{"formula": "CaSe3", "sg": "Aea2", "xc": "LDA", "ΔEf [eV per atom]": -0.92}
{"formula": "Al2Zn2Se3Te2", "sg": "P-3m1", "xc": "r2SCAN+D3(BJ)", "frequency of the lowest Γ-point optical mode (negative values denote imaginary frequencies) [cm^-1]": -88.63}
{"formula": "GaInAlAsP2", "sg": "C2221", "xc": "SCAN", "remark": "doubtful: it includes the strain energy of another functional's geometry", "ΔEf [eV per atom]": -0.46}
{"formula": "CrAu2O2", "sg": "P-3m1", "xc": "HSE06", "spin polarization near the Fermi level [%]": 76.47, "largest local magnetic moment (spin contribution) [μ_B]": 2.582}
{"formula": "InS (indium(II) sulfide)", "sg": "R-3m", "case": "-2% (0001) biaxial strain", "xc": "rev-vdW-DF2", "cell volume per atom [Å3/atom]": 26.1, "observed": "unstrained InS (Pnnm): volume = 23.29 Å³/atom (diffraction)"}
{"formula": "Sr2CsO6I", "sg": "R-3", "xc": "LDA", "theoretical Eg (direct) [eV]": 2.132}
{"formula": "TlZnAsSe", "sg": "R3m", "xc": "HSE06", "remark": "without LO-TO splitting", "top zone-centre optical mode [cm^-1]": 218}
{"formula": "Ag3PtLa2", "sg": "Pmm2", "xc": "r2SCAN", "average DOS within approximately ±0.4 eV of the Fermi level [states/eV per atom]": 0.652, "highest Γ-point phonon frequency of the simulation cell [cm^-1]": 166.6}
{"formula": "Cd2SSe", "sg": "P-4m2", "xc": "LDA", "theoretical Eg (direct) [eV]": 0.619}
{"formula": "Ta2Au3", "sg": "P4/nmm", "xc": "MACE-MPA-0 (machine-learned potential)", "cell volume per atom [Å3/atom]": 17.6}
{"formula": "Nb3LiNa2O6", "sg": "Cm", "xc": "r2SCAN", "ρ [g/cm3]": 5.568, "average nearest-neighbor distance [Å]": 2.152, "cell length a [Å]": 5.086, "unit cell dimension b [Å]": 8.809, "unit-cell edge length c [Å]": 5.939, "angle β between the conventional lattice vectors a and c [degrees]": 106.6}
{"formula": "Sn3Ge3Si2", "sg": "Pmm2", "xc": "HSE06", "remark": "doubtful: it includes the strain energy of another functional's geometry", "ΔEf [eV per atom]": 0.11}
{"formula": "Al5CuPt2", "sg": "Pm", "xc": "r2SCAN", "mean distance between the platinum site and the 12 closest atoms [Å]": 2.777}
{"formula": "Hg2PdY3", "sg": "P-3m1", "xc": "PBEsol", "frequency of the lowest Γ-point optical mode (negative values denote imaginary frequencies) [cm^-1]": 29.25}
{"formula": "RbMgZnBO3Br2", "sg": "R3", "case": "on the lattice of KMgZnBO3Br2", "xc": "SevenNet-l3i5 (machine-learned potential)", "remark": "without LO-TO splitting", "top zone-centre optical mode [cm^-1]": 1215}
{"formula": "CuAgPS4", "sg": "I-4", "xc": "PET-OMAD-S (machine-learned potential)", "elastic stiffness c44 [GPa]": 16.51, "Poisson's ratio νH in the Hill approximation": 0.399, "polycrystalline longitudinal elastic wave velocity vl [km s⁻¹]": 3.859, "aggregate shear-wave velocity VS [km s⁻¹]": 1.581, "θD^el [K]": 194.0}
{"formula": "SnAl3Sr2", "sg": "R-3m", "xc": "PBEsol", "ΔEf [eV per atom]": -0.37}
{"formula": "TlBiS2 (thallium bismuth disulfide)", "sg": "R-3m", "case": "under 1 GPa pressure", "xc": "r2SCAN", "cell length a [Å]": 4.096, "unit-cell edge length c [Å]": 22.07, "ρ [g/cm3]": 7.416, "average nearest-neighbor distance [Å]": 2.920, "min. Tl–1NN distance [Å]": 3.172, "distance from Tl to its farthest first-shell neighbor [Å]": 3.172, "observed": "TlBiS2 (R-3m) at ambient pressure: a = 4.104, c = 21.872 Å (295 K, diffraction)"}
{"formula": "HgCd4SeTe4", "sg": "I-4m2", "xc": "HISS", "theoretical Eg (direct) [eV]": 1.389, "directional harmonic mean hole mass ⟨1/mh*⟩⁻¹ [m_e]": 0.230, "G_VRH [GPa]": 16.57, "Hill Young's modulus EH [GPa]": 44.32, "elastic stiffness c11 [GPa]": 72.54, "elastic stiffness c12 [GPa]": 25.83}
{"formula": "ZnSr2Ba", "sg": "P4/mmm", "xc": "HSE06", "remark": "without LO-TO splitting", "top zone-centre optical mode [cm^-1]": 99}
{"formula": "Bi2O2Se (bismuth oxyselenide)", "sg": "I4/mmm", "xc": "DSH", "theoretical band gap [eV]": 1.22}
{"formula": "CoCu", "sg": "Pm-3m", "xc": "r2SCAN+rVV10", "theoretical band gap [eV]": 0.00}
{"formula": "L12 Pt3Ag", "sg": "Pm-3m", "case": "+2.4% biaxial strain in the (001) plane, other dimensions held", "xc": "SCAN", "theoretical band gap [eV]": 0.00}
{"formula": "Pd2TiHf3", "sg": "P4mm", "case": "-1.6% (001) biaxial strain", "xc": "MACE-MPA-0 (machine-learned potential)", "frequency of the lowest Γ-point optical mode (negative values denote imaginary frequencies) [cm^-1]": 59.52}
{"formula": "Y4Te3S4", "sg": "C2/m", "xc": "PBEsol", "theoretical Eg (direct) [eV]": 1.354}
{"formula": "MgCa2Si3", "sg": "R-3m", "xc": "r2SCAN+D3(BJ)-ATM", "average DOS within approximately ±0.2 eV of the Fermi level [states/eV per atom]": 0.274}
{"formula": "LiAuCaGe2", "sg": "I-4m2", "xc": "HSE06", "cell volume per atom [Å3/atom]": 19.4}
{"formula": "NaK2IBr2", "sg": "Immm", "xc": "PBEsol", "ΔEf [eV per atom]": -1.69}
{"formula": "GaInSc2O6", "sg": "P-3m1", "case": "under 1.5 GPa pressure", "xc": "v2-sregTM", "theoretical Eg (direct) [eV]": 2.446}
{"formula": "Sc2NS", "sg": "P63/mmc", "xc": "r2SCAN", "cell volume per atom [Å3/atom]": 14.4}
{"formula": "GaLuY3B3", "sg": "Cm", "xc": "LAK", "remark": "doubtful: it includes the strain energy of another functional's geometry", "mixing energy relative to Y3LuB4 and Y3LuGa4 in the Cm structure [meV/atom]": 201.3}
{"formula": "NiCuAl2", "sg": "P3m1", "xc": "PBEsol", "incompressibility [GPa]": 124}